DFT-LDA predicts that Ce2SnS5 (space group Pbam) (+1% biaxial strain in the (100) plane) has a distance from sulfur to the furthest atom in its first coordination sphere of 2.777 angstrom and a strain perpendicular to the (100) plane of -0.786 %.

r2SCAN meta-GGA gives lanthanum orthotantalate (LaTaO4) (space group #65) a calculated minimum direct band gap of 3.241 eV.

HSE06@PBE predicts that LiC (space group Immm) (+4.5% biaxial strain in the (001) plane) has a calculated band gap of 4.72 eV.

GW (G₀W₀@PBE) predicts that GaAlPAs (space group #156) (-1% biaxial strain in the (0001) plane) has a calculated minimum direct band gap of 2.128 eV.

r2SCAN meta-GGA predicts that In8AsPSb6 (space group #44) has a distance from antimony to the furthest atom in its first coordination sphere of 2.857 angstrom.

DFT (PBEsol) gives A15 Nb3Pt (+1% uniaxial strain along [110]) a mean atomic volume of 16.9 Å^3/atom. Experiment gives unstrained Nb3Pt (Pm-3n) a volume of 17.16 Å³/atom (diffraction).

PBE0 predicts that CdNiCl4 (space group #12) (+2.4% uniaxial strain along [010]) has a maximum spin magnetic moment on a single atom of 1.708 μ_B.

DFT (PBE) predicts that HfVSe4 (space group #12) has a density of states within about 0.2 eV of the Fermi energy of 0.454 states/eV per atom, a spin polarisation in the vicinity of the Fermi level of 71.88 % and a maximum spin magnetic moment on a single atom of 1.548 μ_B.

vdW-DF2 predicts that TaVCN (space group #174) (on the lattice of TaNbCN) has a calculated band gap of 0.00 eV.

DFT (PBEsol) gives fluorite CdF2 (space group Fm-3m) (-1.5% uniaxial strain along [110]) a mean atomic volume of 13.1 Å^3/atom. Measurements on unstrained CdF2 (Fm-3m) find a volume of 13.03 Å³/atom (diffraction).

DFT (PBEsol) predicts that GaY2BN4 (space group P3m1) has a mean atomic volume of 13.5 Å^3/atom.

DFT (PBE) gives Mn2Co4GeSb (space group #166) (-1% biaxial strain in the (0001) plane) a density of states within about 0.2 eV of the Fermi energy of 0.258 states/eV per atom, a spin polarisation in the vicinity of the Fermi level of 83.38 % and a maximum spin magnetic moment on a single atom of 3.449 μ_B.

DFT (PBE) gives caesium iodide (CsI) (space group #221) (on the lattice of CsBr) (remark: without LO-TO splitting) a highest phonon wavenumber at q = 0 (without LO–TO splitting) of 77 1/cm. Experiment gives unstrained CsI (Pm-3m) a highest zone-centre phonon of 63.71 cm⁻¹ (measured phonon dispersion).

r2SCAN meta-GGA gives cubic perovskite potassium trifluoromanganate (remark: not the ground state) a mean atomic volume of 14.6 Å^3/atom. In the lab, it shows a volume of 14.70 Å³/atom (298 K, diffraction).

DFT (PBEsol) predicts that Mn3PtO (space group P-4m2) (+0.8% uniaxial strain along [110]) (remark: doubtful: the cells may differ in a second way, such as a distortion that only some of them made, so their differences needn't come from the stated change) has a total magnetic moment per atom of 0.05 μB per atom.

PET-OMat-S (machine-learned potential) predicts that rock-salt GeC (space group Fm-3m) (+1.5% biaxial strain in the (001) plane) (remark: without LO-TO splitting) has a highest phonon wavenumber at q = 0 (without LO–TO splitting) of 280 1/cm.